Crystal & Space group & System & Method & Remark & Result & measured \\
\hline
K$_{3}$Ta$_{2}$NbO$_{9}$ & No. 164 & - & GW (G₀W₀@HSE06) & - & calculated energy band gap 3.48 eV & - \\
B20 NiSi & P213 & +2.4% uniaxial strain along [111] & HSE06 & - & volume per atom 11.2 Å³ per atom & unstrained NiSi (Pnma): volume 12.09 Å³/atom (diffraction) \\
Hf$_{2}$VS$_{3}$Se$_{3}$ & No. 146 & - & r2SCAN+rVV10 & - & wavenumber of the lowest-lying optical phonon at the Brillouin zone centre (negative if imaginary) 62.08 cm^-1 & - \\
hcp silver & No. 194 & - & HSEsol & - & density of states within about 0.2 eV of the Fermi energy 0.246 states/eV per atom; average electron speed at the Fermi level 14.48 10⁵ m/s & - \\
In$_{2}$B$_{3}$N$_{5}$ & No. 119 & - & PBEsol & - & calculated energy band gap 0.57 eV & - \\
C5As4 & R3c & - & r2SCAN & doubtful: it includes the strain energy of another functional's geometry & formation enthalpy 1.33 eV/atom & - \\
WS3 & P4/ncc & - & PET-MAD-S 1.6 (machine-learned potential) & doubtful: it relaxed to a cell whose proportions differ from the given one's by over 8% & highest Γ-point phonon frequency of the simulation cell 538.7 cm^-1 & - \\
Si$_{3}$Al$_{5}$ & No. 65 & - & PBEsol & - & calculated energy band gap 0.00 eV & - \\
Cu$_{2}$InAlSe$_{2}$S$_{2}$ & No. 1 & - & LDA & doubtful: it includes the strain energy of another functional's geometry & formation enthalpy -0.61 eV/atom & - \\
WRu$_{2}$ & No. 194 & - & r2SCAN & - & density of states within about 0.2 eV of the Fermi energy 0.886 states/eV per atom; orientationally averaged unscreened plasma frequency 6.686 eV; in-plane Drude plasma frequency 6.906 eV; Drude plasma frequency for light polarized along c 6.221 eV; directionally averaged resistivity–mean free path product 6.082 10⁻¹⁶ Ω m²; in-plane ρ$_{0}$ × λ (⊥ c) 5.779 10⁻¹⁶ Ω m² & - \\
Mg$_{4}$Zn$_{3}$Ga & No. 123 & - & rVV10 & - & calculated energy band gap 0.00 eV & - \\
CdZnSc$_{4}$O$_{8}$ & No. 216 & same cell size and shape as CdZnIn$_{4}$O$_{8}$ & r2SCAN & - & average nearest-neighbor distance ⟨d$_{NN}$⟩ 2.131 angstrom; ⟨d$_{NN}$⟩ (Sc site, 6-fold coordination) 2.154 angstrom & - \\